Computed values

VTe2 (vanadium(IV) telluride) [P-3m1] was studied in LDA (remark: doubtful; without LO-TO splitting), where its highest-frequency Γ mode without LO–TO splitting equals 290 cm^-1.

HfMo4TaW2 [P4/mmm] was studied in PBEsol, where its C33 equals 437.0 GPa, its C44 equals 93.00 GPa, its ν (Hill average) equals 0.314, its polycrystalline longitudinal sound velocity equals 5.285 km/s, its aggregate shear-wave velocity V_S equals 2.751 km/s and its Debye temperature from elastic wave velocities equals 362.8 K.

Within HSE06, ReSSe [F-43m] is found to have a calculated band gap of 1.03 eV. Experiment gives ReSSe (alloy, P-1) an optical gap of 1.39 eV (exciton peak in optical absorption).

IrTi3Zr2 [R-3m] was studied in revTPSS, where its D(E) averaged from about 0.2 eV below to about 0.2 eV above E_F equals 1.119 states/eV per atom.

Within HSE06, layered LiMoO2 [R-3m] (at 4 GPa) is found to have a D(E) averaged from about 0.2 eV below to about 0.2 eV above E_F of 0.180 states/eV per atom and an average electron speed at the Fermi level of 8.459 10⁵ m/s.

Within vdW-DF2, AlAs2GaInSb [Cm] is found to have a heat of formation of -0.28 eV per atom.

Within BEEF-vdW, AgCu4Rh [P4/mmm] is found to have a heat of formation of 0.07 eV per atom.

AlY3 [Pm-3m] was studied in r2SCAN, where its C44 equals 40.45 GPa, its ν (Hill average) equals 0.225, its polycrystalline longitudinal sound velocity equals 4.654 km/s, its aggregate shear-wave velocity V_S equals 2.771 km/s and its Debye temperature from elastic wave velocities equals 303.1 K.

Within LDA, Be5HgS3Se3 [P3m1] is found to have a heat of formation of -0.80 eV per atom.

Within r²SCAN+D3(BJ), HfTi4S4Se6 [P3m1] (remark: without LO-TO splitting) is found to have a highest-frequency Γ mode without LO–TO splitting of 365 cm^-1.

MgCa2Pt2 [Immm] was studied in r2SCAN, where its heat of formation equals -0.94 eV per atom.

Within r²SCAN+SOC, InPdPt [C2/m] is found to have a D(E) averaged from about 0.2 eV below to about 0.2 eV above E_F of 0.326 states/eV per atom.